Computed values

Calculations on K$_2$Dy$_4$Cu$_4$S$_9$ (space group No. 12) with DFT-HSE06 (remark: 4f levels left out) yield a calculated minimum direct band gap of 1.95 eV and a calculated E$_g$ (with SOC) of 1.72 eV.
Calculations on the (100) surface of K2Pt3O8 (space group C2/m) with DFT-r2SCAN yield a VBM depth below vacuum of 2.90 eV.
As measured, LaMg3 (Fm-3m) has a volume of 26.29 Å³/atom (diffraction). With DFT-r2SCAN, we obtain for LaMg3 (space group Fm-3m) a cell volume per atom of 26.4 A^3/atom.
Calculations on a (111) slab of PdCu$_2$Se (space group No. 63) with RPBE yield a surface energy of 0.06 J/m².
With HSEsol, we obtain for Cd$_8$Si$_8$Sb$_{15}$P (space group No. 5) a volumetric mass density of 5.39 g/cm^3 and an E$_{hull}$ (compound itself excluded from the hull) of 68 meV/atom.
With r²SCAN+rVV10, we obtain for Ca$_3$La$_3$Pt$_4$ (space group No. 148) a rigidity modulus of 20 GPa and a Young modulus of 53 GPa.
With DD-r²SCANH with spin-orbit coupling, we obtain for Cd$_5$TeSe$_4$ (space group No. 82) an excess of the smallest direct bandgap over the fundamental bandgap at the DD-r2SCANH level of 0.00 eV.
Calculations on Zr$_4$O (space group No. 148) with DFT-PBEsol yield a rigidity modulus of 57 GPa and a Young modulus of 150 GPa.
Calculations on Mn$_2$RhTe$_6$ (space group No. 12) with r²SCAN+rVV10 yield a volumetric mass density of 7.04 g/cm^3, an E$_{hull}$ (compound itself excluded from the hull) of 25 meV/atom, a cohesive energy (E$_{coh}$) of 3.49 eV/atom and a D(E$_F$) of 0.28 per eV per atom.
With DFT-r2SCAN, we obtain for Y$_{16}$RhSi$_{31}$ (space group No. 42) a volumetric mass density of 4.33 g/cm^3, an E$_{hull}$ (compound itself excluded from the hull) of 74 meV/atom, a cohesive energy (E$_{coh}$) of 5.12 eV/atom and a D(E$_F$) of 0.45 per eV per atom.
With r²SCAN+rVV10, we obtain for BiP$_5$ (space group No. 36) a rigidity modulus of 18 GPa and a Young modulus of 45 GPa.
Calculations on a (001) slab of Hg$_2$Cd$_3$SeS$_4$ (space group No. 119) with r²SCAN+rVV10 (remark: may be polar) yield a surface energy of 1.37 J/m².
Calculations on Cu$_{16}$FeIn$_7$O$_{32}$ (space group No. 5) with r²SCAN+U yield an enthalpy of formation of -1.10 eV/atom.
With DFT-r2SCAN, we obtain for AgNbO$_3$ (space group No. 12) a magnetization M of 0.00 μ_B/atom.
Calculations on the (0001) surface of Ti6AlSn (space group P-6m2) with the study of adsorption in HSE06 (starting from r²SCAN's structures) (remark: on one of two sides that nearly tie) yield a H adsorption energy (HSE06) of -1.57 eV.
Calculations on the (110) surface of LaTiBi3 (space group Pbcm) with r²SCAN+rVV10 yield a surface energy of 0.82 J/m².
With BEEF-vdW, on RPBE's structures, we obtain for a (110) slab of β-Mn-type Mo$_3$Al$_2$C a ΔE$_{ads}$ of H* (DFT, BEEF-vdW) of -0.73 eV, a ΔE$_{ads}$ of N* (DFT, BEEF-vdW) of -1.10 eV and a BEEF-vdW adsorption energy of H relative to that of N of 0.37 eV.
Experiment gives TlCl (CsCl structure, Pm-3m) a band gap of 3.25 eV (4.2 K, indirect, X6+ to R6-). With DFT-HSE06, we obtain for rock-salt TlCl (space group Fm-3m) a calculated bandgap energy of 3.03 eV.
Calculations on a (30$\bar{2}$) slab of Ta$_3$Nb$_2$Ge$_4$ (space group No. 14) with DFT-r2SCAN yield a WF of 4.38 eV.
With DFT-PBEsol, we obtain for the (110) surface of Nb6RhAu (space group Pm-3) a WF of 4.06 eV.
Calculations on the (120) surface of Y4Mo4O11 (space group Pbam) with DFT-r2SCAN (remark: may be polar) yield a surface energy of 1.97 J/m².
With DFT-HSE06, we obtain for Mg$_2$HgTe$_3$ (space group No. 44) a calculated minimum direct band gap of 2.04 eV and a calculated E$_g$ (with SOC) of 1.78 eV.
With DFT-r2SCAN, we obtain for a (110) slab of pseudocubic Si$_3$P$_4$ (space group No. 215) a surface energy of 0.99 J/m².
With r²SCAN+rVV10, we obtain for Ir$_4$Si$_5$ (space group No. 11) a rigidity modulus of 110 GPa and a Young modulus of 283 GPa.
With band alignment in G0W0 (on r²SCAN's bands), we obtain for a (100) slab of Ba$_2$Bi$_2$O$_5$ (space group No. 14) (atoms: as cut, against: GaAs) a G₀W₀ ionisation potential (IP) of 7.06 eV, a depth of the G0W0 quasiparticle conduction band edge below the vacuum level of 3.85 eV, a G0W0 conduction band offset relative to GaAs of 0.32 eV, a G0W0 valence band offset (hole barrier) from GaAs of 1.32 eV and a G0W0 barrier min(Φ$_e$, Φ$_h$) for injection from GaAs of 0.32 eV.
With r²SCAN+U+rVV10, we obtain for NiAl$_2$S$_4$ (space group No. 164) a calculated bandgap energy of 1.84 eV.
With r²SCAN+rVV10, we obtain for a (001) slab of In$_3$AsSe$_6$ (space group No. 2) a VBM depth below vacuum of 5.82 eV.
Calculations on the (102) surface of CuHgSe2 (space group I-42d) with r²SCAN+rVV10 yield a surface energy of 0.47 J/m².
With HSEsol, we obtain for Sr8Ca15YSb16 (space group Cm) a volumetric mass density of 3.93 g/cm^3 and an E$_{hull}$ (compound itself excluded from the hull) of 28 meV/atom.
With DFT-r2SCAN, we obtain for the (2-1-11) surface of Zr6CN2 (space group P-31m) a WF of 3.42 eV.
With DFT-r2SCAN, we obtain for Y$_3$Si$_2$ (space group No. 127) (remark: the magnetic order is undecided) a largest atomic magnetic moment of 0.12 Bohr magnetons, a magnetic polarization J of 0.07 T and a magnitude of the spin polarisation of the Fermi-level density of states of 16 %.
Calculations on V on In's site in wurtzite InP (space group P63mc) with the study of a defect (r²SCAN, against HSE06's band edges) yield a defect formation energy at mid-gap under the most favorable growth conditions of 1.45 eV.